Computed values

We ran HSE06 on potassium silver gold chloride (K3Ag2AuCl6) (C2/m, no. 12) and found that its calculated band gap is 4.92 eV.
We ran PBEsol on the In-Zn compound InZn5 (P4/mmm, no. 123) and found that its calculated band gap is 0.00 eV.
When ordered Sn0.5Si0.5O2 (I-4, no. 82) (-1.2% uniaxial strain along [100]) is calculated with N12, the calculated band gap is 3.65 eV.
We ran PBE0 on ordered Ge0.25Si0.75 (R3m, no. 160) (+1.6% biaxial strain in the (0001) plane) and found that its calculated band gap is 1.65 eV.
As measured, unstrained SnNi3 (P63/mmc) has a band gap of 0 eV (a metal, no gap). When D019 SnNi3 (+1.6% biaxial strain in the (10-10) plane) is calculated with HSE06, the calculated band gap is 0.00 eV.
Experiment gives InSe (R3m) a band gap of 1.32 eV (rhombohedral, indirect). We ran r2SCAN+D3(BJ) on gamma-InSe (R3m) and found that its calculated band gap is 0.82 eV.
We ran DD-RSH-CAM on indium tantalate (InTaO4) (Cmmm, no. 65) (+4.5% biaxial strain in the (001) plane, other dimensions held) and found that its calculated band gap is 4.66 eV.
When ScHfIrCu (F-43m) is calculated with HSE06, the calculated band gap is 0.00 eV.